Simulation summary

As measured, BeAl2O4 (Pnma) has a formation enthalpy of -2301 kJ/mol (298 K, Kubaschewski's thermochemical tables). With r2SCAN meta-GGA, we obtain for BeAl2O4 (Pnma, orthorhombic) an energy of formation of -3.23 eV per atom.
Calculations on CsH2PO4 (Fdd2, orthorhombic) with DD-r2SCANH with spin-orbit coupling yield an excess of the least direct gap over the band gap by DD-r2SCANH of 0.00 eV.
With r2SCAN meta-GGA, we obtain for VMo2C2 (R-3m, rhombohedral) a bulk modulus of 293 GPa.
Calculations on Eu3V2O7 (I4/mmm) with r2SCAN meta-GGA yield a density of 7.60 g/cm³, an energy above competing phases of 13 meV/atom, a cohesive energy of 6.08 eV/atom and a states at Fermi level of 1.31 per eV per atom.